{"compound": "monoclinic Cu6Sn5", "method": "B3LYP", "elastic stiffness constant C33 [GPa]": 110, "elastic stiffness constant C44 [GPa]": 18.3, "elastic stiffness constant C66 [GPa]": 27.3}
{"compound": "CuSe3Br", "space_group": "Pmna", "method": "r²SCAN", "elastic stiffness constant C33 [GPa]": 47.4, "elastic stiffness constant C44 [GPa]": 13.9, "elastic stiffness constant C66 [GPa]": 6.0}
{"compound": "cubic vanadium", "space_group": "Im-3m, No. 229", "observed": "C44 = 42.6 GPa (single crystal)", "method": "BLYP", "elastic stiffness constant C33 [GPa]": 244, "elastic stiffness constant C44 [GPa]": 2.9, "elastic stiffness constant C66 [GPa]": 2.9}
{"compound": "epsilon-iron monosilicide", "observed": "C44 = 139.2 GPa (single crystal, 6.5 K, ultrasonic pulse-echo)", "method": "revPBE+D3", "elastic stiffness constant C33 [GPa]": 455, "elastic stiffness constant C44 [GPa]": 177, "elastic stiffness constant C66 [GPa]": 177}
{"compound": "rock salt sodium iodide", "observed": "C44 = 7.36 GPa (rocksalt)", "method": "rev-vdW-DF2", "elastic stiffness constant C33 [GPa]": 36.4, "elastic stiffness constant C44 [GPa]": 7.5, "elastic stiffness constant C66 [GPa]": 7.5}
{"compound": "MnP-type nickel monosilicide", "space_group": "Pnma, No. 62", "method": "optB88-vdW", "elastic stiffness constant C33 [GPa]": 222, "elastic stiffness constant C44 [GPa]": 97.8, "elastic stiffness constant C66 [GPa]": 118}
{"compound": "cubic Al2Mg3O12Si3", "space_group": "Ia-3d, No. 230", "observed": "C44 = 90 GPa (pyrope, garnet, single crystal, 298 K)", "method": "r²SCAN", "elastic stiffness constant C33 [GPa]": 302, "elastic stiffness constant C44 [GPa]": 93.0, "elastic stiffness constant C66 [GPa]": 93.0}
{"compound": "diaspore (AlO(OH))", "space_group": "Pnma", "method": "r²SCAN", "elastic stiffness constant C33 [GPa]": 262, "elastic stiffness constant C44 [GPa]": 101, "elastic stiffness constant C66 [GPa]": 134}
{"compound": "rutile cobalt(II) fluoride", "method": "HSE06", "elastic stiffness constant C33 [GPa]": 201, "elastic stiffness constant C44 [GPa]": 39.4, "elastic stiffness constant C66 [GPa]": 86.2}
{"compound": "tetragonal barium molybdate", "method": "MS2", "elastic stiffness constant C33 [GPa]": 81.8, "elastic stiffness constant C44 [GPa]": 27.0, "elastic stiffness constant C66 [GPa]": 32.5}
{"compound": "rock salt calcium selenide", "method": "MS2", "elastic stiffness constant C33 [GPa]": 117, "elastic stiffness constant C44 [GPa]": 29.0, "elastic stiffness constant C66 [GPa]": 29.0}
{"compound": "post-perovskite calcium iridate", "method": "LDA", "elastic stiffness constant C33 [GPa]": 388, "elastic stiffness constant C44 [GPa]": 70.6, "elastic stiffness constant C66 [GPa]": 64.4}
{"compound": "face-centered cubic gold", "observed": "C44 = 42 GPa (fcc)", "method": "HSE06", "elastic stiffness constant C33 [GPa]": 165, "elastic stiffness constant C44 [GPa]": 35.3, "elastic stiffness constant C66 [GPa]": 35.3}
{"compound": "cubic bismuth orthosilicate", "space_group": "I-43d, No. 220", "method": "vdW-DF3-opt2", "elastic stiffness constant C33 [GPa]": 145, "elastic stiffness constant C44 [GPa]": 50.0, "elastic stiffness constant C66 [GPa]": 50.0}
{"compound": "brownmillerite-type Co2O5Sr2", "space_group": "Ima2, No. 46", "method": "r²SCAN", "elastic stiffness constant C33 [GPa]": 191, "elastic stiffness constant C44 [GPa]": 49.6, "elastic stiffness constant C66 [GPa]": 56.4}
{"compound": "cubic perovskite potassium niobate", "observed": "C44 = 90 GPa (cubic perovskite)", "method": "SCAN", "elastic stiffness constant C33 [GPa]": 427, "elastic stiffness constant C44 [GPa]": 101, "elastic stiffness constant C66 [GPa]": 101}
{"compound": "GdAl2", "space_group": "Fd-3m", "observed": "C44 = 64.61 GPa (4 K, measured elastic constants)", "method": "r2SCAN+rVV10", "elastic stiffness constant C33 [GPa]": 181, "elastic stiffness constant C44 [GPa]": 68.0, "elastic stiffness constant C66 [GPa]": 68.0}
{"compound": "gamma'-molybdenum monocarbide", "method": "r2SCAN+rVV10", "elastic stiffness constant C33 [GPa]": 498, "elastic stiffness constant C44 [GPa]": 157, "elastic stiffness constant C66 [GPa]": 190}
{"compound": "celestine (SrSO4)", "space_group": "Pnma", "method": "SCAN", "elastic stiffness constant C33 [GPa]": 137, "elastic stiffness constant C44 [GPa]": 23.4, "elastic stiffness constant C66 [GPa]": 13.8}
{"compound": "CSTi2 MAX phase", "method": "BEEF-vdW", "elastic stiffness constant C33 [GPa]": 350, "elastic stiffness constant C44 [GPa]": 158, "elastic stiffness constant C66 [GPa]": 116}
{"compound": "wakefieldite (cerium vanadate)", "method": "PBE+D3", "elastic stiffness constant C33 [GPa]": 279, "elastic stiffness constant C44 [GPa]": 39.1, "elastic stiffness constant C66 [GPa]": 10.9}
{"compound": "antifluorite magnesium germanide", "space_group": "Fm-3m, No. 225", "observed": "C44 = 46.5 GPa", "method": "optB86b-vdW", "elastic stiffness constant C33 [GPa]": 113, "elastic stiffness constant C44 [GPa]": 44.0, "elastic stiffness constant C66 [GPa]": 44.0}
{"compound": "rhombohedral potassium magnesium carbonate", "space_group": "R-3m, No. 166", "method": "MS2", "elastic stiffness constant C33 [GPa]": 59.4, "elastic stiffness constant C44 [GPa]": 11.2, "elastic stiffness constant C66 [GPa]": 60.2}
{"compound": "CuCrO2", "space_group": "R-3m", "observed": "C33 = 470 GPa (experimental value quoted from Aktas et al.)", "method": "optB88-vdW", "elastic stiffness constant C33 [GPa]": 459, "elastic stiffness constant C44 [GPa]": 32.1, "elastic stiffness constant C66 [GPa]": 62.8}